crystal, symmetry, method, formation energy [eV atom⁻¹], observed
cuprite-type Ag2O, -, DFT (r2SCAN), -0.1, formation enthalpy -30.56 kJ/mol (298 K)
α-GaO2H, -, HSE06+D3, -1.7, "formation enthalpy -705.1 kJ/mol (powder, from solubility measurements and heat-capacity entropy)"
PbPtNd, P-62m, DFT (r2SCAN), -1.0, -
SnMn3Ca3O8, R-3m, hybrid DFT (HSE06), -2.3, -
Hf6In3N4, R3m, DFT (r2SCAN), -1.2, -
Zr2GeO2S, P4/nmm, DFT (r2SCAN), -2.3, -
Mo3NaSi6N12, P-62m, r2SCAN+rVV10, -1.1, -
Zr11N12, P-31m, DFT (r2SCAN), -1.6, -